Simulation summary

We ran PBEsol on a sheet of Pt1 Se4 Te1 and found that its electron affinity χ is 4.57 eV.
We ran r2SCAN on a neutral selenium vacancy defect (next to 2 Cr and 1 V) in Cr2 Ga1 Se8 V2 (Imm2) (26 atoms per supercell, pure elements as reference) and found that its formation energy is 2.08 eV.
We ran r2SCAN on the (10-10) face of Ir1 Ni1 (R-3m) (6.1 Å thick layer) and found that its surface energy γ is 2.71 J/m².
We ran PBEsol on C substituting for B in Sc2VIr5B2 (P4/mbm) (1 in 8) (remark: doubtful) and found that its ΔE_sub is 2.52 eV.
When Hf1 Se8 Zr3 (P1) is calculated with r2SCAN, the V/N is 23.2 Å3/atom.
We ran LDA on La3 Mg1 Y2 (P4/mmm) and found that its calculated band-gap energy is 0.00 eV.
When Ca substituting for Sr in BaSr2AlO4F (I4/mcm) (1 in 8) is calculated with r2SCAN, the ΔE_sub is -0.05 eV.
When a substitutional carbon impurity at the oxygen site (next to 1 Cu) in Cu1 O3 Sr2 (Immm) (substituted fraction x = 1/15) is calculated with SOGGA, the density of electronic states g(E) within roughly 0.4 eV on either side of the Fermi level is 0.266 states/eV per atom.
We ran r2SCAN on a substitutional phosphorus impurity at the nitrogen site (site 2 of 3) in C1 N3 Ti3 V1 (R3m) (substituted fraction x = 1/12) and found that its density of electronic states g(E) within roughly 0.4 eV on either side of the Fermi level is 0.391 states/eV per atom.
We ran vdW-DF-cx on the (010) surface of La5CoAu2 (Pbam) (12.4 Å film) and found that its density of electronic states g(E) within roughly 0.2 eV on either side of the Fermi level is 0.957 states/eV per atom.
When Al6 Co8 Ga1 In1 (Fmmm) is calculated with PBEsol, the enthalpy of formation is -0.47 eV/atom.
We ran HISS+SOC on the (110) surface of VMo (Pm-3m) (12.9 Å film) (remark: doubtful: it includes the strain energy of another functional's geometry) and found that its surface energy γ is 3.21 J/m².
We ran PET-MAD-S 1.6 (machine-learned potential) on a substitutional cadmium impurity at the silver site in Ag1 Mg4 Sr1 Zn2 (R-3m) (substituted fraction x = 1/4) and found that its ΔE_sub is 0.19 eV.
We ran r2SCAN-L on the (110) face of Ag1 Ga2 Pd8 (C2/m) (11.4 Å thick layer) and found that its work function φ is 4.52 eV.
When Ge1 Si1 W1 (Amm2) is calculated with PBEsol, the V/N is 14.4 Å3/atom.
We ran TM on the (11-20) face of F6 Fr1 Nb1 (R-3) (8.1 Å thick layer) and found that its IP is 9.51 eV.
We ran LDA on the (100) face of Al2 W1 Zn1 (I-4m2) (5.5 Å thick layer) and found that its work function φ is 4.67 eV.
We ran HISS+SOC on the (100) face of Au1 S2 Tl1 (P4/mbm) (7.4 Å thick layer) and found that its electron affinity χ is 4.63 eV.
When the (010) face of Be2 Mg1 Se3 (Cc) (11.5 Å thick layer) is calculated with LDA, the electron affinity χ is 3.02 eV.
When a substitutional gallium impurity at the tin site in Sn2 Sr1 (P-3m1) (substituted fraction x = 1/18) is calculated with vdW-DF3-opt1 (remark: doubtful: it includes the strain energy of another functional's geometry), the ΔE_sub is -0.06 eV.
When a substitutional lutetium impurity at the silver site in L12 Pt3Ag (Pm-3m) (substituted fraction x = 1/8) is calculated with rev-vdW-DF2, the density of electronic states g(E) within roughly 0.4 eV on either side of the Fermi level is 0.837 states/eV per atom.
When Ag4 Ge2 S4 Se1 Te1 (Cm) is calculated with PET-OMat-S (machine-learned potential), the V/N is 25.0 Å3/atom.
When the (110) face of Sc2 Zn1 Zr1 (P4/mmm) (4.5 Å thick layer) is calculated with HISS (remark: doubtful: it includes the strain energy of another functional's geometry), the surface energy γ is 1.27 J/m².
We ran OFR2 on MnPdCo3Ni3 (Pm) and found that its net magnetization is 1.39 Bohr magnetons per atom.
We ran r2SCAN on the (100) surface of RuPt4Pd3 (I4/mmm) (7.7 Å film) and found that its mean nearest-neighbour distance is 2.689 Å, its slab thickness d between the centres of the outermost atoms is 6.067 Å and its minimum atomic pair distance r_min is 2.640 Å.
When the (101) face of Cu2 F8 Zr1 (I422) (14.1 Å thick layer) is calculated with HSE06, the electron affinity χ is 5.66 eV.
When Cr2 K2 O7 (C2/c) is calculated with HSE06, the a-axis length is 13.26 Å, the b is 7.508 Å and the cell length c is 7.509 Å. When Cr2 K2 O7 (C2/c) is measured, a = 13.06, b = 7.37, c = 7.43 Å (X-ray diffraction, on the paper's own axes).
When the (100) face of Al3 Ga2 P5 (C2) (17.3 Å thick layer) is calculated with r2SCAN, the electron affinity χ is 4.53 eV.
When the (11-20) face of As1 In4 P3 (P3m1) (10.5 Å thick layer) is calculated with HISS, the electron affinity χ is 3.71 eV.
We ran optB88-vdW on a neutral C vacancy (site 2 of 2) in Hf4Nb2Al3C3 (C2/c) (24-atom cell) and found that its density of electronic states g(E) within roughly 0.4 eV on either side of the Fermi level is 0.512 states/eV per atom.
We ran EAM (force field) on W5MoAl2 (P-4m2) and found that its Voigt–Reuss–Hill shear modulus is 119.3 GPa, its Young's modulus (Voigt–Reuss–Hill average) is 314.0 GPa, its second-order elastic constant C11 is 505.3 GPa, its second-order elastic constant C12 is 180.0 GPa, its second-order elastic constant C13 is 177.7 GPa and its second-order elastic constant C33 is 487.5 GPa.
We ran PET-OMat-S (machine-learned potential) on Al1 Mo4 Nb5 (P4/mmm) (remark: without LO-TO splitting) and found that its highest phonon wavenumber at q = 0 (without LO–TO splitting) is 298 cm-1.